Ga1 Sb1 Se5 Sn1 (P2_1/m, no. 11) was studied in r2SCAN+rVV10, where its calculated band gap equals 0.35 eV. Within r2SCAN+U, Ba1 Ni2 O6 Ti1 (C2/m, no. 12) is found to have a density of 5.39 g/cm³, an energy above competing phases of 98 meV/atom and a states at Fermi level of 0.05 per eV per atom. Within r2SCAN+U, O3 Sc1 Ti1 (R-3, no. 148) is found to have a largest atomic moment of 0.67 μB, a magnetisation of 0.00 T and a lead of parallel spins over the best other order of -1 meV per magnetic atom. Bi1 Cu1 (Cmcm, no. 63) was studied in optB86b-vdW, where its density equals 9.78 g/cm³, its energy above competing phases equals 145 meV/atom and its states at Fermi level equals 0.40 per eV per atom. CoSiO4 (I-4) was studied in r²SCAN, where its density equals 2.44 g/cm³, its energy above competing phases equals 282 meV/atom and its cohesive energy equals 5.25 eV/atom. Within PBEsol, Bi2 Te3 (R-3m, no. 166) is found to have a net moment of 0.00 μB/atom. Within r²SCAN, CaIrO3F (Pca21) (no spin) is found to have a density of 6.80 g/cm³, a cohesive energy of 5.17 eV/atom and a states at Fermi level of 0.281 per eV per atom. Within HSE06, Ba4 F1 Mn2 O11 Sb1 Ta1 (Cm, no. 8) is found to have a calculated least direct gap of 1.46 eV. Ga1 O6 Y3 (P-1, no. 2) was studied in r2SCAN+U, where its energy of formation equals -3.42 eV/atom. As1 Mn2 Si1 Sr1 (I4mm, no. 107) was studied in r²SCAN, where its energy of formation equals -0.65 eV/atom. Within r²SCAN, Ga1 Hf1 Li1 Pt1 (F-43m, no. 216) is found to have a density of 12.17 g/cm³ and a cohesive energy of 5.02 eV/atom. Within r²SCAN, an Ag1 Al2 Ga1(10-14) slab (R-3m, no. 166) is found to have a surface energy of 0.61 J/m2. Within r²SCAN, Cu2 Pt1 Si1 (P2_1/m, no. 11) is found to have a density of 11.04 g/cm³, an energy above competing phases of 54 meV/atom, a cohesive energy of 4.83 eV/atom and a states at Fermi level of 0.24 per eV per atom. Within r2SCAN+U, Cs1 Fe1 O5 P1 (P-1, no. 2) is found to have an energy of formation of -2.09 eV/atom. Within r2SCAN+U, Fe2 Mn1 O4 (Pm, no. 6) is found to have a volume of 11.1 Å³/atom. In the lab, Fe2 Mn1 O4 (Fd-3m) shows a volume of 10.96 Å³/atom (diffraction). Ni2Pd6B (Fm-3m) was studied in r²SCAN, where its volume equals 13.7 Å³/atom.